Computed values

r2SCAN+SOC gives the cesium potassium chloride CsK2Cl3 [Immm] a calculated band gap Eg of 5.5 eV.

LDA (VWN) gives the (311) surface of Au [Im-3m] (12.2 Å film) a calculated band gap Eg of 0.0 eV. Experiment gives bulk Au (Fm-3m) a band gap of 0 eV (a metal, no gap).

HISS gives a (10-10)-oriented surface of manganese germanide Mn2Ge [P6_3/mmc] (14.2 Å slab) a calculated band gap Eg of 0.0 eV.

HISS predicts that a (110) film of Fe3PtNi2 (about 7 Å thick (on the ordered crystal's own axes)) has a calculated band gap Eg of 0.0 eV.

HSE06 hybrid DFT gives Rb2ScAlF4Cl4 [I4/mmm] a calculated band gap Eg of 6.0 eV.

HSE06+D3(BJ) gives a nanosheet of YClBr2 [C2/m] (5-layer stack) a calculated band gap Eg of 5.1 eV.

HSE06 hybrid DFT gives the (100) surface of Nb2IrSi2 [P4/mbm] (12.2 Å film) (remark: doubtful) a calculated band gap Eg of 0.2 eV.

HSE06 hybrid DFT gives the Nb-Pt compound Nb2Pt [C2/m] a calculated band gap Eg of 0.0 eV. Experimentally, Nb2Pt (P42/mnm) has a band gap of 0 eV (a metal, no gap).

N12-SX predicts that an ordered Cs0.5Na2.5Bi(11-20) slab [P3m1] (10.9 Å slab) has a calculated band gap Eg of 0.4 eV.

r2SCAN meta-GGA predicts that a sheet of HfZrV2S8 [C2/m] (1 layer) (remark: doubtful: the cells may differ in a second way, such as a distortion that only some of them made, so their differences needn't come from the stated change) has a calculated band gap Eg of 0.0 eV.

HSEsol predicts that a thin (001)-oriented layer of radium chromium sulfide RaCrS2 (approximately 9 Å thick, indexed in the ordered unit cell, with O on the outermost S sites) has a calculated band gap Eg of 0.0 eV.

HSE06 hybrid DFT predicts that a (010)-oriented surface of Ir-Co compound IrCo5 [Cm] (7.6 Å slab) has a calculated band gap Eg of 0.0 eV.

HSE06 hybrid DFT predicts that a (101)-oriented surface of Sc-Pt-Au compound Sc5PtAu4 [P4/mmm] (9.9 Å slab) has a calculated band gap Eg of 0.0 eV.

r2SCAN meta-GGA gives the (0001) surface of IrZn2Ge [P63/mmc] (4.1 Å film) a calculated band gap Eg of 0.0 eV.

HSE12s gives the (100) surface of Cd4HgTe5 [I-4m2] (9.2 Å film) a calculated band gap Eg of 1.9 eV. Experiment gives bulk Cd4HgTe5 (alloy, F-43m) a band gap of 1.05 eV (300 K, optical transmission).

HSE06 hybrid DFT predicts that the magnesium oxide MgO3 [Aea2] has a calculated band gap Eg of 5.4 eV.

DFT-LDA predicts that a (001)-oriented surface of lead telluride Pb8Te [I4/mmm] (10.0 Å slab) has a calculated band gap Eg of 0.0 eV.

HSE06 hybrid DFT gives CsRbK2Ca4Sb4 [I4mm] a calculated band gap Eg of 2.1 eV.

DFT-LDA predicts that the hafnium zirconium tin sulfide HfZrSnS6 [R3] has a calculated band gap Eg of 0.5 eV.

r2SCAN+SOC predicts that a ZrNb3CN3(11-20) slab [P3m1] (4.6 Å slab) has a calculated band gap Eg of 0.0 eV.

r2SCAN meta-GGA gives a (010)-oriented surface of Cu-Zn-Al compound Cu4ZnAl [C2/m] (3.5 Å slab) a calculated band gap Eg of 0.0 eV.

HISS predicts that a (010)-oriented surface of Mg-Rh-Ga compound Mg3RhGa2 [Immm] (8.8 Å slab) has a calculated band gap Eg of 0.0 eV.

HSE06 hybrid DFT gives the V-W-Pd compound VWPd4 [P4/mmm] a calculated band gap Eg of 0.0 eV.

optB88-vdW gives a (110)-oriented surface of Hf-Ag-Cu-In compound HfAgCuIn [F-43m] (6.9 Å slab) a calculated band gap Eg of 0.0 eV.